Computed values

According to PBE+D3(BJ), hexagonal HfSe<sub>2</sub> (space group #194) has a formation energy of -1.16 eV/atom.
According to DFT (PBEsol), hexagonal CaGa<sub>2</sub> (space group #191) (starting from the P-3m1 structure) has a density of states at the Fermi level of 0.464 states/eV per atom, a mean Fermi velocity of 6.909 10⁵ m/s and an energy relative to the R-3m structure of -157.7 meV/atom.
According to rev-vdW-DF2, HfPtS2Se2 (space group P2/m) has a hole mass (harmonic mean over directions) of 0.525 m_e, a shear modulus (Hill average) of 21.33 GPa and a Young's modulus (Hill average) of 54.02 GPa.
According to DFT (PBE), orthorhombic SnWS<sub>4</sub> (space group #74) (+1.5% biaxial strain parallel to (001), zero out-of-plane strain) has a mean distance to the nearest neighbour of 2.450 Å, a shortest distance from S to its first shell of neighbours of 2.376 Å and a longest distance from S to its first shell of neighbours of 2.707 Å.
According to MACE-MPA-0 (machine-learned potential), trigonal Nb<sub>3</sub>CP<sub>2</sub> (space group #164) has a formation energy of -0.57 eV/atom.
At the LAK level, A15 Nb<sub>3</sub>Pt (space group #223) (under biaxial strain of +2% in the (001) plane) shows a density of states within about 0.2 eV of the Fermi level of 1.179 states/eV per atom.
According to DFT-LDA, trigonal Pb<sub>3</sub>HfZr<sub>2</sub>O<sub>9</sub> (space group #156) (remark: doubtful: it includes the strain energy of another functional's geometry) has a formation energy of -2.82 eV/atom.
According to PBE0, tetragonal CsRbMnCl<sub>4</sub> (space group #107) (magnetic moments reversed on every other (001) plane) has a magnetic moment of 0.00 μB/atom.
At the GW (G0W0@PBE) level, w-BN (space group P63mc) shows a calculated smallest direct gap of 10.21 eV. In the lab, BN (hexagonal (h-BN), P63/mmc) shows a smallest direct gap of 6.45 eV (film, doped, 300 K, photocurrent excitation spectroscopy).
According to DFT (PBE), orthorhombic In<sub>3</sub>AsSb<sub>2</sub> (space group #44) has a calculated band gap of 0.00 eV.
At the DFT (PBE) level, orthorhombic InAl<sub>2</sub>P<sub>3</sub> (space group #36) (under biaxial strain of -1.5% in the (001) plane) shows a lattice constant a of 11.77 Å, a lattice constant b of 6.800 Å, a lattice constant c of 6.592 Å, a density of 3.294 g/cm³, a mean distance to the nearest neighbour of 2.389 Å and a shortest distance from Al to its first shell of neighbours of 2.354 Å.
According to WC, orthorhombic CrNi<sub>2</sub>B<sub>3</sub> (space group #38) has a calculated band gap of 0.00 eV.